As measured, LiF (Fm-3m) has a volume of 8.17 Å³/atom (diffraction). DFT (PBE) predicts that B1 LiF has an average volume per atom of 8.6 Å3/atom.

PET-MAD-S 1.6 (machine-learned potential) predicts that Au3CsO2 (P-3m1, #164) (-2.25% biaxial strain parallel to (10-10)) (remark: doubtful: it relaxed to a cell whose proportions differ from the given one's by over 8%) has an E_strain of 0.465 meV atom⁻¹ and a mean in-plane normal stress in the tension-positive convention of -0.343 GPa.

DFT (PBEsol) gives ZnCdTe2 (P3m1, #156) a lowest q = 0 optical phonon frequency ν_opt (minus sign if imaginary) of 31.76 cm-1.

MACE-MPA-0 (machine-learned potential) predicts that a 2D sheet of TaSe2 (remark: without LO-TO splitting) has a maximum zone-center phonon frequency (no LO-TO splitting) of 235 cm-1.

As measured, unstrained WSe2 (2H, P63/mmc) has a band gap of 1.2 eV (bulk, indirect). PBE+D3(BJ) predicts that 2H-WSe2 (P63/mmc, #194) (uniaxially strained by -1.2% along [0001]) has a theoretical band gap of 0.80 eV.

revTPSS gives Ru2PtNiAl4 (R-3m) an E_form of -0.78 eV per atom.

LAK predicts that a sheet of MgAl2H8 (+1% biaxial strain in its plane) has an EA of 2.86 eV.

Stillinger-Weber (force field) gives HgZnSSe (P3m1, #156) (under 0.5 GPa) an average volume per atom of 23.8 Å3/atom.

HSEsol gives double perovskite OsMgBa2O6 (under 3 GPa) a highest spin moment of any atom of 0.924 Bohr magnetons.

DFT-LDA predicts that Mg3ZnS4 (C2/m) (+1.2% biaxial strain in the (010) plane) has a theoretical min. direct gap of 1.760 eV.

LAK predicts that MoW3GeSi7 (Pm, #6) (remark: doubtful: it includes the strain energy of another functional's geometry) has an E_form of -0.18 eV per atom.

revPBE gives ScB5N6 (Amm2, #38) (fixed AlB5N6 cell) (remark: doubtful) a conduction-band effective mass of 0.68 m_e.